Simulation summary

Compound & Symmetry & Case & experiment & Functional & Remark & Result \\
\hline
Sc$_{2}$AlN$_{3}$ & C2/c & - & - & GGA-PBEsol & doubtful: it includes the strain energy of another functional's geometry & relative energy vs. Immm ordering 3.139 meV atom⁻¹ \\
Sr$_{3}$Hf$_{2}$SnO$_{9}$ & P4/mmm & - & - & SevenNet-l3i5 (machine-learned potential) & - & mean atomic volume 14.1 Å³ per atom \\
Cu4In3Sn & Pmm2 & +2.4% uniaxial strain along [001], other dimensions held & - & r2SCAN meta-GGA & - & density of states N(E) averaged over approximately E$_{F}$ ± 0.2 eV 0.300 states/eV per atom; uniaxial stress σ (positive in tension) 3.449 GPa \\
BaSr2O3 & P-3m1 & - & - & r2SCAN meta-GGA & - & electron effective mass 0.54 m_0 \\
B1 niobium carbide & - & - & volume 11.16 Å³/atom (diffraction) & GGA-PBEsol & - & mean atomic volume 11.2 Å³ per atom \\
Ga$_{2}$NSb & P3m1 & - & - & GGA-PBE & - & density of states N(E) averaged over approximately E$_{F}$ ± 0.2 eV 0.346 states/eV per atom \\
MgSO4 & Cmcm & -2.25% uniaxial strain along [010] & - & SCAN & - & electron effective mass 0.49 m_0 \\
SrSc$_{2}$PbO$_{6}$ & R32 & - & - & WC & doubtful: it includes the strain energy of another functional's geometry & formation enthalpy -2.78 eV/atom \\
ordered Ga$_{0.5}$Al$_{0.5}$N & P3m1 & biaxial ε$_{∥}$ = -1%, (0001) plane & - & GGA-PBEsol & - & unit cell dimension a 3.116 angstrom; c 10.24 angstrom; ρ 4.810 g cm⁻³; mean NN distance 1.904 angstrom; shortest Ga–neighbor distance in the first coordination shell 1.919 angstrom; distance from gallium to the furthest atom in its first coordination sphere 1.959 angstrom \\
Pt2GeSi & Pmma & - & - & PET-OMat-S (machine-learned potential) & - & Voigt–Reuss–Hill shear modulus 46.96 GPa; modulus of elasticity (Hill average) 128.0 GPa; ν$_{VRH}$ 0.363; longitudinal sound speed in the polycrystalline material 4.106 km/s; polycrystalline transverse sound velocity 1.905 km/s; Θ$_{D}$ (elastic) 254.8 K \\
ordered W$_{0.75}$Mo$_{0.25}$O$_{3}$ & P4mm & P = 8 GPa & - & DFT-LDA & - & mean atomic volume 13.1 Å³ per atom \\
TiSiC$_{2}$ & P-6m2 & - & - & r2SCAN+rVV10 & - & ρ 3.619 g cm⁻³; mean NN distance 1.908 angstrom; unit cell dimension a 3.305 angstrom; c 4.848 angstrom; ⟨d⟩ from the Ti site to its 3 NNs 1.908 angstrom \\
PbSbS$_{2}$Br & C2/m & - & - & WC & - & formation enthalpy -0.58 eV/atom \\
CaMgMn$_{2}$Bi$_{4}$ & Pmm2 & - & - & MACE-MPA-0 (machine-learned potential) & - & mean atomic volume 26.9 Å³ per atom \\
FeCoB & Fmmm & shear strain of +4.5% between the [010] and [100] directions & - & GGA-PBEsol & - & density of states N(E) averaged over approximately E$_{F}$ ± 0.2 eV 0.840 states/eV per atom; spin polarisation of the electronic states near the Fermi level -20.79 %; largest on-site spin moment 1.760 μB; elastic strain energy 8.212 meV atom⁻¹; shear component of the stress tensor 6.794 GPa \\
InGaO$_{3}$ & R3c & - & InGaO3 (P63/mmc): volume 11.42 Å³/atom (diffraction) & GGA-PBE & - & mean atomic volume 11.5 Å³ per atom \\
LaOBiS2 & - & sheet, +2% biaxial strain in its plane & - & r2SCAN+rVV10 & - & valence band maximum below the vacuum level 5.58 eV \\
ferric oxide (Fe$_{2}$O$_{3}$) & R-3c & under uniaxial strain of -3% in the [0001] direction & - & GGA-PBE & - & average strain perpendicular to the loading direction 1.119 % \\
Sr2RuHfO6 & P4/mmm & - & - & TPSS & - & net spin moment 0.20 Bohr magnetons per atom \\
Mg2CdZnS4 & I-42m & +2.4% biaxial strain in the (001) plane, other dimensions held & - & GGA-PBE & - & elastic strain energy 9.360 meV atom⁻¹; mean in-plane normal stress in the tension-positive convention 2.754 GPa \\
ordered NaCl$_{0.6}$Br$_{0.4}$ & Immm & in the unit cell of Ag$_{5}$Cl$_{3}$Br$_{2}$ & - & PBE+rVV10L+U & - & hole conductivity effective mass (directional harmonic mean) 1.166 m_0 \\
Sc$_{2}$TaNbSe$_{6}$ & R3 & P = 2 GPa & - & DFT-LDA & - & density of states N(E) averaged over approximately E$_{F}$ ± 0.2 eV 0.489 states/eV per atom \\
4H-silicon & P6$_{3}$/mmc & - & - & Tersoff (force field) & - & lowest optical phonon frequency at Γ (imaginary shown as negative) 107.8 1/cm \\
rocksalt tantalum carbide & Fm-3m & - & bulk modulus 330 GPa (298 K, isothermal) & r2SCAN meta-GGA & - & K$_{0}$ 341 GPa \\
W2GeSiO8 & C2/m & - & - & r2SCAN meta-GGA & - & ⟨d⟩ from the W site to its 6 NNs 2.030 angstrom \\
potassium tantalate (KTaO$_{3}$) & Pm-3m & uniaxial strain ∥ [111]: -4.5%, transverse dimensions constant & - & rVV10 & - & elastic strain energy 28.74 meV atom⁻¹; uniaxial stress σ (positive in tension) -15.95 GPa \\
yttrium chloride (YCl$_{3}$) & - & freestanding sheet, in the unit cell of InCl$_{3}$ & - & GGA-PBEsol & - & mean NN distance 2.600 angstrom; height difference Δz between the highest and lowest atoms 3.042 angstrom; ⟨d⟩ from the Y site to its 6 NNs 2.600 angstrom \\
NbWS4 & Cm & - & - & PBE+D3(BJ) & - & unit cell dimension a 11.91 angstrom; b-axis lattice constant 3.229 angstrom; c 5.608 angstrom; ρ 6.316 g cm⁻³; mean NN distance 2.417 angstrom; ∠(a, c) of the conventional cell 99.15 degrees \\
MgNiH$_{2}$ & P4/mmm & biaxial ε$_{∥}$ = +3%, (001) plane & - & GGA-PBEsol & - & mean atomic volume 8.6 Å³ per atom \\
InSc$_{2}$AlN$_{4}$ & I-4m2 & - & - & DFT-LDA & doubtful: it includes the strain energy of another functional's geometry & formation enthalpy -1.42 eV/atom \\
Cu2V2O7 & C2/m & - & - & PBE+U & - & electron effective mass 2.22 m_0 \\
HfMoS$_{4}$ & P-6m2 & in the unit cell of WMoS$_{4}$ & - & PBE+D3(BJ) & doubtful & density of states N(E) averaged over approximately E$_{F}$ ± 0.2 eV 0.150 states/eV per atom \\